Q: What does HSE06 give for a neutral Cl-on-Tl antisite in Tl2PdClBr3 in Amm2 (28-atom cell)?
A: The calculated widest DOS gap near the Fermi level EF is 1.352 eV and the calculated energy gap between occupied and unoccupied states is 1.352 eV.

Task: estimate the LDA result for Y₂ScAlO₆ in C2/m.
Answer: calculated widest DOS gap near the Fermi level EF 4.147 eV and calculated energy gap between occupied and unoccupied states 4.147 eV

Task: estimate the B3LYP result for Mg substituting for Ge in ZnGeO3 in Pnma (1 in 8).
Answer: calculated widest DOS gap near the Fermi level EF 3.304 eV, calculated energy gap between occupied and unoccupied states 0.789 eV, total magnetization of the cell 2 μB and maximum site-projected spin moment 0.241 μB

Task: estimate the HSE06 result for Ba₃MnSn₂O₉ in P3̄m1.
Answer: calculated widest DOS gap near the Fermi level EF 2.031 eV, calculated energy gap between occupied and unoccupied states 2.031 eV and maximum site-projected spin moment 2.766 μB

Q: What does HSE06 give for a neutral vacant O site (6-fold site) in CaZnO₂ in Pnma (32 atoms/cell)?
A: The calculated widest DOS gap near the Fermi level EF is 2.516 eV and the calculated energy gap between occupied and unoccupied states is 2.516 eV.

Task: estimate the DD-r2SCANH result for Cd₅OS₄ in I4̄m2.
Answer: calculated widest DOS gap near the Fermi level EF 2.166 eV and calculated energy gap between occupied and unoccupied states 2.166 eV

In the lab, undoped Mg3V2O8 (Cmce) shows an optical gap of 3.85 eV (fundamental absorption boundary, optical absorption).
Q: What does HSE06 give for Ge substituting for Mg (site 1 of 2) in Mg3V2O8 in Cmce (1 in 6)?
A: The calculated widest DOS gap near the Fermi level EF is 2.377 eV and the calculated energy gap between occupied and unoccupied states is 2.217 eV.

Measurements on PbSnO3 (Fd-3m) find a band gap of 2.8 eV (powder, UV-vis diffuse reflectance).
Task: estimate the GW (G0W0 from r2SCAN) result for lead metastannate (PbSnO₃) in C2/c.
Answer: calculated widest DOS gap near the Fermi level EF 3.197 eV and calculated energy gap between occupied and unoccupied states 3.197 eV

Task: estimate the HSE06 result for a substitutional Ag impurity at the Ga site (site 1 of 3) in Ga₇Te₁₀ in R32 (1 in every 14 substituted).
Answer: calculated widest DOS gap near the Fermi level EF 0.970 eV, total magnetization of the cell 0.000 μB and maximum site-projected spin moment 0.195 μB

Task: estimate the PBEsol result for a substitutional S impurity at the O site (next to 2 Ca, 1 La and 1 Nb) in Ca₂LaNbO₆ in R3 (1 in every 18 substituted).
Answer: calculated widest DOS gap near the Fermi level EF 2.820 eV and calculated energy gap between occupied and unoccupied states 2.820 eV

Measurements on undoped ZrSiO4 (I41/amd) find a band gap of 7.1 eV (estimate from synchrotron-excited luminescence spectra).
Task: estimate the HSE06 result for a substitutional Sn impurity at the Zr site in scheelite-type zirconium(IV) silicate (1 in every 8 substituted).
Answer: calculated widest DOS gap near the Fermi level EF 5.149 eV and calculated energy gap between occupied and unoccupied states 5.149 eV

Experimentally, In2Ga3N5 (alloy, P63mc) has a band gap of 2.05 eV (film, optical transmission).
Task: estimate the r2SCAN result for a substitutional Cd impurity at the Ga site (site 2 of 2) in In₂Ga₃N₅ in Imm2 (1 in every 9 substituted) (remark: doubtful: the moment doesn't fit the electron count, so bands are partly filled on this k-mesh).
Answer: calculated widest DOS gap near the Fermi level EF 0.624 eV and calculated energy gap between occupied and unoccupied states 0.000 eV

Task: estimate the DD-PBE0 result for a substitutional Se impurity at the O site (5-fold site) in LaO₂ in C2/m (1 in every 36 substituted).
Answer: calculated widest DOS gap near the Fermi level EF 5.025 eV and calculated energy gap between occupied and unoccupied states 5.025 eV

Experiment gives undoped AgBr0.75I0.25 (alloy, Fm-3m) a band gap of 2.45 eV (4.2 K, analysis of the indirect optical absorption edge).
Task: estimate the r2SCANh result for a neutral Br vacancy (site 2 of 2) in Ag4Br3I in I-42m (32-atom cell).
Answer: calculated widest DOS gap near the Fermi level EF 2.144 eV, calculated energy gap between occupied and unoccupied states 0.455 eV and maximum site-projected spin moment 0.074 μB

Q: What does HSE06 give for a substitutional Zn impurity at the Au site in Ba₅Au₂O₈ in I4/mmm (1 in every 4 substituted)?
A: The calculated widest DOS gap near the Fermi level EF is 1.452 eV, the calculated energy gap between occupied and unoccupied states is 1.433 eV, the total magnetization of the cell is 1 μB and the maximum site-projected spin moment is 0.200 μB.

Q: What does HSE06 give for a substitutional Cd impurity at the Ga site in GaAl₅Sb₆ in R3 (1 in every 4 substituted)?
A: The calculated widest DOS gap near the Fermi level EF is 1.298 eV and the calculated energy gap between occupied and unoccupied states is 0.000 eV.

Task: estimate the DD-RSH-CAM result for a neutral Sr vacancy (site 1 of 2) in Sr8AuP5 in I-4 (28-atom cell).
Answer: calculated widest DOS gap near the Fermi level EF 0.912 eV, total magnetization of the cell 2 μB and maximum site-projected spin moment 0.254 μB

Task: estimate the r2SCAN0 result for a neutral F interstitial in Cs₃KAu₂P₂ in Pm (32 atoms/cell) (remark: doubtful).
Answer: calculated widest DOS gap near the Fermi level EF 1.076 eV and calculated energy gap between occupied and unoccupied states 1.076 eV

Q: What does rVV10 give for a substitutional Bi impurity at the Ge site (site 1 of 8) in Ge₈SSe₆Te in Pm (1 in every 16 substituted)?
A: The calculated widest DOS gap near the Fermi level EF is 0.524 eV and the calculated energy gap between occupied and unoccupied states is 0.000 eV.

Q: What does HSE06 give for In2AlBP4 in Amm2?
A: The calculated widest DOS gap near the Fermi level EF is 0.993 eV and the calculated energy gap between occupied and unoccupied states is 0.993 eV.

Q: What does r2SCAN+rVV10 give for a neutral vacant Zn site (site 3 of 3) in ScZn₃GaO₆ in R3m (33 atoms/cell)?
A: The calculated widest DOS gap near the Fermi level EF is 2.137 eV and the calculated energy gap between occupied and unoccupied states is 0.000 eV.

Q: What does AM05 give for Ga₃Al₄P₂As₅ in R3m?
A: The calculated widest DOS gap near the Fermi level EF is 1.065 eV and the calculated energy gap between occupied and unoccupied states is 1.065 eV.

Experimentally, undoped Sr3Ti2O7 (I4/mmm) has a band gap of 3.14 eV (powder, UV-visible diffuse reflectance).
Q: What does r2SCAN+D3(BJ) give for a substitutional Au impurity at the Ti site in Ruddlesden–Popper Sr₃Ti₂O₇ in I4/mmm (1 in every 8 substituted)?
A: The calculated widest DOS gap near the Fermi level EF is 0.885 eV and the calculated energy gap between occupied and unoccupied states is 0.000 eV.

Q: What does MS2 give for LaTaO4 in Cmc21?
A: The calculated widest DOS gap near the Fermi level EF is 3.675 eV and the calculated energy gap between occupied and unoccupied states is 3.675 eV.

Q: What does PBEsol give for NaLi₂MoF₆ in R3̄?
A: The calculated widest DOS gap near the Fermi level EF is 1.926 eV and the calculated energy gap between occupied and unoccupied states is 1.926 eV.

Q: What does DSH give for Sr₂TlSbO₆ in R3̄?
A: The calculated widest DOS gap near the Fermi level EF is 3.239 eV and the calculated energy gap between occupied and unoccupied states is 3.239 eV.

Task: estimate the MS0 result for K₁₆BC₁₅ in P2 (remark: doubtful).
Answer: calculated widest DOS gap near the Fermi level EF 1.792 eV

Measurements on V2O5 (Pmmn) find an optical gap of 2.2 eV (orthorhombic, single crystal, optical absorption edge).
Task: estimate the HSEsol result for alpha-V2O5 in Pmmn.
Answer: calculated widest DOS gap near the Fermi level EF 3.598 eV and calculated energy gap between occupied and unoccupied states 3.598 eV

Experimentally, undoped Cu2CdSnSe4 (I-42m) has a band gap of 0.89 eV.
Task: estimate the HSE06 result for a substitutional vanadium impurity at the Cu site in stannite copper cadmium tin selenide in I4̄2m (1 in every 8 substituted) (remark: doubtful: the moment doesn't fit the electron count, so bands are partly filled on this k-mesh).
Answer: calculated widest DOS gap near the Fermi level EF 0.587 eV, calculated energy gap between occupied and unoccupied states 0.000 eV, total magnetization of the cell 3.25 μB and maximum site-projected spin moment 2.611 μB

Q: What does HSE06 give for neutral interstitial Ga in LiGaAs₂O₇ in C2 (33 atoms/cell)?
A: The calculated widest DOS gap near the Fermi level EF is 2.771 eV and the calculated energy gap between occupied and unoccupied states is 0.000 eV.

Q: What does HSE06 give for P substituting for N (next to 3 Al and 1 In) in In3Al4N7 in Imm2 (1 in 14)?
A: The calculated widest DOS gap near the Fermi level EF is 1.683 eV and the calculated energy gap between occupied and unoccupied states is 1.683 eV.

Task: estimate the HSE06 result for a substitutional Fe impurity at the Ru site in Ca₂LaRuO₆ in R3̄ (1 in every 4 substituted).
Answer: calculated widest DOS gap near the Fermi level EF 1.877 eV, calculated energy gap between occupied and unoccupied states 1.877 eV, total magnetization of the cell 12 μB and maximum site-projected spin moment 2.997 μB